Calculated properties

K2Sb2Al2O7 (space group P-3m1) by PBEsol -> lattice parameter along the a axis 5.656 Å, c-axis length 8.070 Å, density 3.622 g/cm^3, mean nearest-neighbour (NN) spacing 1.962 Å, minimum distance from K to its nearest neighbors 2.891 Å, longest K bond length in the first coordination shell 2.981 Å [lab value: a = 5.633, c = 8.045 Å (293 K, diffraction)]
Pb2HfVO6 (space group P4mm) by PBE+U -> lattice parameter along the a axis 5.676 Å, c-axis length 4.318 Å